Computed values

crystal & space group & case & measured & functional & remark & result \\
\hline
trigonal Al2C4Nb3Ti3 & P-3m1, trigonal & -1% biaxial strain parallel to (0001) & - & GGA-PBEsol & - & atomic volume 13 Å3/atom \\
monoclinic HfS8SnZr2 & C2/m, monoclinic & - & - & PET-OMAD-S (machine-learned potential) & without LO-TO splitting & highest optical phonon frequency at Γ 320 1/cm \\
Mo2SeS3 & - & sheet, -0.8% biaxial strain in its plane & - & LDA & doubtful & electron affinity 4.0 eV \\
cubic AlLi3SrTe4 & P-43m, cubic & - & - & LDA & - & electron effective mass 0.30 m_0 \\
HfMoNi & Imma & -1.5% biaxial strain in the (001) plane & - & GGA-PBEsol & - & lattice constant a 4.864 angstrom; cell parameter along the b axis 4.958 angstrom; lattice parameter c 7.611 angstrom; density 12.06 g cm⁻³; avg. NN distance rNN 2.597 angstrom; min. Mo–1NN distance 2.432 angstrom \\
tetragonal CaO3Ti & I4/mcm, tetragonal & -1% [110] uniaxial strain & - & r²SCAN & doubtful & electron effective mass 0.82 m_0 \\
rhombohedral MgSn & R-3m, rhombohedral & - & - & GGA-PBEsol & - & atomic volume 24 Å3/atom \\
hexagonal MoS4W & P-6m2, hexagonal & +2% biaxial strain parallel to (0001) & - & PBE+D3(BJ) & - & frequency of the lowest Γ-point optical mode (negative values denote imaginary frequencies) 32.14 1/cm \\
monoclinic SSeSn3Te & C2, monoclinic & C2 chemical order, 57% hetero-pairs & - & GGA-PBE & - & energy relative to the Imm2 ordering -6.179 meV/atom \\
anatase-type ZrO2 & I41/amd & - & ZrO2 (P21/c): volume 11.73 Å³/atom (298 K, diffraction) & SCAN & - & atomic volume 14 Å3/atom \\
monoclinic Ge2PbS5Si & Cm, monoclinic & - & - & PET-OMat-S (machine-learned potential) & - & heat of formation -0.3 eV atom⁻¹ \\
orthorhombic GdLuO3 & Pnma, orthorhombic & - & - & PBE+U & - & atomic volume 14 Å3/atom \\
orthorhombic C5Nb2Ta2W & Imm2, orthorhombic & - & - & GGA-PBE & - & atomic volume 11 Å3/atom \\
cubic BaO3Ti & Pm-3m, cubic & - & band gap 3.41 eV (thermal gap from high-temperature equilibrium conductivity (above 600 C), conductivity minimum vs PO2) & HSE06 & - & calculated band gap 3.1 eV \\
Se2SnTe2Zr & - & nanosheet, +4.8% uniaxial strain along the shortest lattice vector & - & r²SCAN & - & work function φ 5.7 eV \\
cubic ReO3 & Pm-3m & started as Pm-3m & band gap 0 eV (metallic, no gap) & GGA-PBEsol & - & calculated band gap 0.0 eV \\
antifluorite Mg2Sn & Fm-3m & - & volume 25.80 Å³/atom (diffraction) & GGA-PBEsol & - & atomic volume 26 Å3/atom \\
cubic SiSn & F-43m, cubic & - & - & GGA-PBEsol & - & atomic volume 27 Å3/atom \\
hexagonal InTe4V & P-6m2, hexagonal & FM ordering & - & LDA & - & N(E) within ~0.4 eV of EF 0.757 states/eV per atom; largest on-site spin moment 0.003 μB \\
InGaSSe & R3m & +0.8% biaxial strain in the (0001) plane & - & PBE+D3 & - & strain energy Es 1.038 meV/atom; average in-plane normal stress (+ tensile, − compressive) 0.792 GPa \\
Fe2CoNi & P4/mmm & +1% uniaxial strain along [001] & - & GGA-PBEsol & - & net magnetic moment μ 1.9 μB per atom \\
cubic perovskite AgNbO3 & - & - & AgNbO3 (phase not stated): band gap 2.7 eV & LDA & - & calculated band gap 1.4 eV \\
MoTe4W & - & nanosheet & - & HSE06 & - & electron affinity 3.6 eV \\
I6PbSn & - & nanosheet, biaxial strain ε∥ = +2.4% & - & LDA & - & electron affinity 5.5 eV \\